Q: What does PBEsol give for Mg2OS [Pmmn]?
A: The volume is 14 Å³/atom.

Q: What does PBEsol give for ordered HgS0.25Se0.75 [P-43m]?
A: The volume is 28 Å³/atom.

Q: What does AM05 give for TiMo2V [F-43m]?
A: The volume is 15 Å³/atom.

Q: What does MACE-MPA-0 (machine-learned potential) give for SnSi7 [I-42m]?
A: The volume is 22 Å³/atom.

Task: estimate the r²SCAN result for gold chromium oxide (AuCrO2) [Cmcm].
Answer: volume 12 Å³/atom

Task: estimate the GAM result for ordered Ga0.8Al0.2As0.6Sb0.4 [R3m] (under biaxial strain of +2.4% in the (10-10) plane).
Answer: volume 28 Å³/atom

Task: estimate the LDA result for the Pt-Ir-Zn compound Pt2IrZn [Cmmm].
Answer: volume 14 Å³/atom

Task: estimate the r2SCAN+D3(BJ)-ATM result for Nb2Ti2CN3 [Pm].
Answer: volume 10 Å³/atom

Q: What does PBEsol give for tantalum titanium molybdenum silicide (TaTiMo2Si4) [Pm]?
A: The volume is 14 Å³/atom.

Q: What does HSEsol give for thallium calcium fluoride (Tl2CaF4) [I4/mmm]?
A: The volume is 19 Å³/atom.

Task: estimate the PBEsol result for the Mn-Fe-Ni compound Mn3FeNi2 [P4/mmm].
Answer: volume 11 Å³/atom

Task: estimate the r²SCAN result for silver indium telluride (AgInTe2) [I-42m] (under biaxial strain of +0.5% in the (110) plane).
Answer: volume 35 Å³/atom
In experiments on unstrained AgInTe2 (I-42d), the volume is 33.02 Å³/atom (diffraction).

Q: What does PET-MAD-S 1.6 (machine-learned potential) give for francium potassium fluoride (FrK2F3) [P-3m1]?
A: The volume is 22 Å³/atom.

Task: estimate the HSE06 result for barium manganese hydride (Ba2MnH7) [Cm].
Answer: volume 13 Å³/atom

Q: What does PBEsol give for MgIn2Se4 [I422]?
A: The volume is 25 Å³/atom.

Q: What does r2SCAN+D3(BJ) give for zirconium tin platinum sulfide (Zr2Sn2PtS10) [P-3m1] (under 1.5 GPa)?
A: The volume is 21 Å³/atom.

Q: What does r²SCAN give for In7P2As2Sb3 [R3m] (under uniaxial strain of -1.2% in the [0001] direction)?
A: The volume is 30 Å³/atom.

Q: What does r²SCAN give for KAuH2 [Immm]?
A: The volume is 19 Å³/atom.

Q: What does r2SCAN+SOC give for lanthanum gallium aluminum germanide (La2GaAl2Ge) [Amm2]?
A: The volume is 24 Å³/atom.

Task: estimate the PBEsol result for Sc6Se3TeO2 [C2/m].
Answer: volume 17 Å³/atom

Task: estimate the GFN1-xTB (tight binding) result for ordered AlP0.25As0.5Sb0.25 [I-42m] (under uniaxial strain of +3% in the [100] direction).
Answer: volume 22 Å³/atom

Task: estimate the PET-MAD-S 1.6 (machine-learned potential) result for the Zr-Au-Cu compound ZrAuCu4 [F-43m] (under biaxial strain of +1.6% in the (111) plane).
Answer: volume 14 Å³/atom

Q: What does MS-PBEl give for ordered Mo0.5W0.5SiC2 [P3m1]?
A: The volume is 12 Å³/atom.

Q: What does PBEsol give for the Al-Hf-Ir compound AlHfIr2 [Fm-3m]?
A: The volume is 15 Å³/atom.